DFT (r2SCAN) run on hexagonal FeIn₂Si (P6₃/mmc) (remark: doubtful: it relaxed to a cell whose proportions differ from the given one's by over 8%) finished: lowest optical phonon at the zone centre (negative if imaginary) = 35.85 cm⁻¹
hybrid DFT (HSE06) run on Cu2SiO4 (I-42d), +1.6% biaxial strain in the (001) plane, other dimensions held finished: largest spin moment on one atom = 0.808 μB, energy relative to the unstrained cell = 6.347 meV/atom, mean in-plane stress, positive in tension = 5.412 GPa
BEEF-vdW run on orthorhombic Sc₂ZrPd₃ (Immm) finished: density of states within about 0.4 eV of the Fermi level = 0.712 states/eV per atom
hybrid DFT (HSE06) run on orthorhombic NbZr₂CN₂ (Imm2) finished: energy of formation = -1.40 eV per atom
hybrid DFT (HSE06) run on monoclinic Nb₆Pt₃CuNi₂ (C2/m), at 10 GPa finished: volume = 14.5 Å³ per atom
MACE-MPA-0 (machine-learned potential) run on Co3Zn (P-6m2) (remark: without LO-TO splitting) finished: top optical phonon = 255 cm⁻¹
DFT (r2SCAN) run on W3Nb2MoRu3Ni3 (P-1) finished: volume = 14.2 Å³ per atom
DFT (LDA) run on rhombohedral Ga₅P₂Sb₃ (R3m) (remark: doubtful: it includes the strain energy of another functional's geometry) finished: energy of formation = -0.18 eV per atom
optB88-vdW run on orthorhombic Ba₂SiO₄ (Fddd) finished: energy of formation = -3.22 eV per atom [experiment: Ba2SiO4 (Pnma): formation enthalpy = -544.8 kcal/mol, or -3.375 eV/atom]
HSEsol run on tetragonal PbSi₄C₅ (I-4) finished: calculated band gap = 2.72 eV
hybrid DFT (HSE06) run on tetragonal Pt₂CdCu (P4mm), on the lattice of Pt2AuCu finished: calculated band gap = 0.00 eV
DFT-PBEsol run on trigonal Mg₂Zn₄SeS₄Te (P3) finished: static permittivity = 9.1
hybrid DFT (HSE06) run on orthorhombic CrCo₂ (Fmmm) finished: energy of formation = 1.09 eV per atom
optB86b-vdW run on Na2Ca2AsP (P-4m2) finished: volume = 26.4 Å³ per atom
DFT (r2SCAN) run on Mg4STe3 (Cm) finished: lattice constant a = 14.68 Å, lattice constant b = 4.426 Å, lattice constant c = 7.667 Å, density = 3.469 g/cm³, mean distance to the nearest neighbour = 2.628 Å, β of the conventional cell = 100.3 °
MACE-MPA-0 (machine-learned potential) run on LiTaO2 (P63/mmc) finished: energy of formation = -2.42 eV per atom
MS2 run on tetragonal BaAlGa₂Si (I4mm) finished: calculated band gap = 0.00 eV
optB86b-vdW run on trigonal K₂PbSnBi₂ (P3m1) finished: volume = 38.9 Å³ per atom
SevenNet-0 (machine-learned potential) run on tetragonal TaRu₅Si₄ (P4/mmm), +1.5% biaxial strain in the (110) plane (remark: without LO-TO splitting) finished: top optical phonon = 343 cm⁻¹
DD-r2SCANH run on ZnSiN2 (R3m), +2.25% shear strain between [1-100] and [0001] finished: calculated smallest direct gap = 2.383 eV
hybrid DFT (HSE06) run on tetragonal Zn₂InAl₂ (I4/mmm) finished: volume = 18.8 Å³ per atom
DFT-PBEsol run on triclinic CaWSeO₃ (P1) finished: mean electron mass = 2.22 electron masses
DFT (LDA) run on post-perovskite CaPtO₃ (remark: doubtful: it includes the strain energy of another functional's geometry) finished: energy of formation = -1.96 eV per atom
PET-OMat-S+D3(BJ) (machine-learned potential) run on trigonal SbS (P-3m1) (remark: without LO-TO splitting) finished: top optical phonon = 263 cm⁻¹
DFT (r2SCAN) run on orthorhombic Cs₂H₄AsP (Imm2) finished: mean electron mass = 0.99 electron masses
DFT (r2SCAN) run on MgCu2GeSe4 (I-42m) finished: lattice constant a = 5.720 Å, lattice constant c = 11.06 Å, density = 4.955 g/cm³, mean distance to the nearest neighbour = 2.428 Å, mean distance from Se to its 4 nearest neighbours = 2.452 Å
rVV10 run on tetragonal C₂HgN₂ (I-42d), at 1.5 GPa (remark: without LO-TO splitting) finished: top optical phonon = 2199 cm⁻¹ [experiment: C2HgN2 (I-42d) at ambient pressure: highest zone-centre phonon = 2194 cm⁻¹ (infrared spectroscopy)]
DFT-PBEsol run on HfZrN2 (I41/amd) finished: volume = 11.6 Å³ per atom
hybrid DFT (HSE06) run on TiFeB2 (Amm2) finished: lowest optical phonon at the zone centre (negative if imaginary) = 90.27 cm⁻¹
PBEsol+SOC run on rhombohedral PbSc₂RuO₆ (R3), +2% biaxial strain in the (0001) plane finished: density of states within about 0.2 eV of the Fermi level = 0.466 states/eV per atom, largest spin moment on one atom = 1.363 μB, largest orbital moment on one atom, in size = 0.076 μB
hybrid DFT (HSE06) run on cubic Ti₃Sn (Pm-3m) (remark: without LO-TO splitting) finished: top optical phonon = 259 cm⁻¹
DFT (LDA) run on InAl2AsP2 (P3m1) finished: hole mass (harmonic mean over directions) = 0.248 m_e, shear modulus (Hill average) = 40.78 GPa, Young's modulus (Hill average) = 104.1 GPa, elastic constant C11 = 139.5 GPa, elastic constant C12 = 50.34 GPa